Computed values

1. BaCaZr2O6 (space group #123): PET-OMat-S+D3(BJ) (machine-learned potential) bulk modulus B 157 GPa
2. Ga3P2As (space group Imm2): GFN1-xTB (tight binding) bulk modulus B 65 GPa
3. CuIn4 (space group #68): MACE-MPA-0 (machine-learned potential) bulk modulus B 42 GPa
4. vanadium(III) nitride (space group #186): PET-MAD-S 1.6 (machine-learned potential) bulk modulus B 226 GPa; vs experiment: VN (Fm-3m): bulk modulus = 267.7 GPa (film, from elastic constants measured by line-focus acoustic microscopy)
5. PtRu5 (space group #47): PET-OMat-S (machine-learned potential) bulk modulus B 284 GPa
6. Fe4Co3Ni (space group #123): PET-OMat-S (machine-learned potential) bulk modulus B 168 GPa
7. caesium iodide (space group #221), lattice parameters set to TlI values: PBE bulk modulus B 32 GPa; vs experiment: unstrained CsI (CsCl type, Pm-3m): bulk modulus = 12.6 GPa (286 K, adiabatic, from single-crystal constants, ultrasonic pulse)
8. Mg2CdZnO4 (space group #99): SevenNet-l3i5 (machine-learned potential) bulk modulus B 129 GPa
9. PbSi5C2Ge4 (space group #8): GFN1-xTB (tight binding) bulk modulus B 89 GPa
10. LaPtAl3 (space group I4mm): PBE bulk modulus B 92 GPa
11. rutile titanium(IV) oxide: MACE-MPA-0 (machine-learned potential) bulk modulus B 199 GPa; vs experiment: bulk modulus = 203 GPa (rutile, isothermal, pressure derivative assumed 4, static compression)
12. zinc telluride: PBEsol bulk modulus B 51 GPa; vs experiment: bulk modulus = 51 GPa (zincblende)